With r2SCAN+rVV10, we obtain for NdB<sub>6</sub> (neodymium hexaboride) [Pm-3m] a volume of 10 Å³/atom. In the lab, it shows a volume of 10.05 Å³/atom (diffraction).

Calculations on InBr (indium(I) bromide) [Cmcm] with DFT-r2SCAN yield a formation energy of -0.8 eV/atom. Measurements on InBr (Cmcm) find a formation enthalpy of -173.6 kJ/mol, or -0.8996 eV/atom (298 K).

Calculations on hexagonal close-packed zinc with optB88-vdW yield a bulk modulus of 59 GPa. When it is measured, the bulk modulus is 69.4 GPa.

Calculations on SbTeI (antimony telluroiodide) [C2/m] with optB86b-vdW yield a formation energy of -0.2 eV/atom. Experiment gives it a formation enthalpy of -55.9 kJ/mol (at 298 K, by electromotive force measurements).

Calculations on α-sodium trioxovanadate(V) [C2/c] with r2SCAN0 yield a calculated band gap of 6.1 eV. When it is measured, the band gap is 3.1 eV (powder, 295 K, diffuse reflectance).

Calculations on zinc-blende gallium antimonide [F-43m] with vdW-DF-cx (remark: without LO-TO splitting) yield a highest zone-center phonon frequency of 218 cm-1. Measurements on GaSb (F-43m) find a highest zone-centre phonon of 225.6 cm⁻¹ (zinc blende, Raman scattering).

Calculations on alpha-KYbW with r2SCAN+D4 (remark: the highest polar mode's) yield a TO phonon at Γ of 928 cm⁻¹.

With rVV10, we obtain for M-type hexaferrite strontium ferrite a net magnetic moment of 0.5 μB/atom. Experiment gives SrFe12O19 (P63/mmc) a saturation moment per atom of 0.631 μB (M-type hexagonal ferrite, per formula unit, at 0 K).